orthorhombic Tb4GaSbS9 in Aea2, orthorhombic was studied in DFT-HSE06, where its cell length a equals 13.510 Å, its unit cell dimension b equals 13.866 Å and its unit cell dimension c equals 14.164 Å. Experimentally, it has a = 13.53, b = 13.85, c = 14.05 Å (293 K, diffraction, on the paper's own axes).
rock-salt LaP in Fm-3m was studied in RPBE, where its volume equals 28 Å³ per atom. In experiments on it, the volume is 27.34 Å³/atom (diffraction).
Within SCAN, Ta4AlC3 MAX phase is found to have an elastic constant C33 of 386 GPa, an elastic constant C44 of 181 GPa and an elastic constant C66 of 152 GPa.
matlockite-type lead bromide fluoride was studied in PBE+D3, where its cell length a equals 4.189 Å and its unit cell dimension c equals 7.615 Å. In the lab, it shows a = 4.18, c = 7.59 Å.
hexagonal Mn3Sn in P6_3/mmc, hexagonal was studied in optB88-vdW, where its elastic constant C33 equals 218 GPa, its elastic constant C44 equals 31.0 GPa and its elastic constant C66 equals 61.5 GPa. Experimentally, Mn3Sn (P63/mmc) has a C33 of 165.3 GPa (hexagonal kagome, antiferromagnetic, single crystal, 300 K, resonant ultrasound spectroscopy), a C44 of 52 GPa (hexagonal kagome, antiferromagnetic, single crystal, 300 K, resonant ultrasound spectroscopy) and a C66 of 50.8 GPa (hexagonal kagome, antiferromagnetic, single crystal, 300 K, resonant ultrasound spectroscopy).
CdI2-type cobaltous iodide was studied in vdW-DF-cx, where its volume equals 26 Å³ per atom.
Within MS2, monoclinic YCd4O(BO3)3 in Cm, monoclinic is found to have an E_form of -2.1 eV atom⁻¹.
monoclinic CaFeSi2O6 in C2/c, monoclinic was studied in MS2, where its cell length a equals 9.692 Å, its unit cell dimension b equals 8.789 Å, its unit cell dimension c equals 5.196 Å and its interaxial angle β equals 106.25 °. Experiment gives it a = 9.851, b = 9.021, c = 5.252 Å (powder XRD, on the paper's own axes).
alpha-trizinc diphosphide was studied in DFT (LDA), where its E_form equals -0.2 eV atom⁻¹. In the lab, it shows a formation enthalpy of -159 kJ/mol (298 K, relative to white phosphorus).
Within r2SCAN+D4, paraelectric caesium dihydrogen phosphate is found to have an isotropic modulus of rigidity of 11.2 GPa, a Young's modulus (isotropic average) of 29.2 GPa, an isotropic Poisson's ratio of 0.308, an elastic constant C11 of 85.8 GPa, an elastic constant C12 of 14.6 GPa and an elastic constant C13 of 10.4 GPa.
TlAsSe2 in P21/c was studied in optB86b-vdW, where its E_form equals -0.2 eV atom⁻¹.
Within DFT-PBE, 3R-indium(II) selenide is found to have a cell length a of 4.088 Å and a unit cell dimension c of 28.018 Å. In experiments on it, a = 4, c = 24.946 Å (γ-3R, single crystal).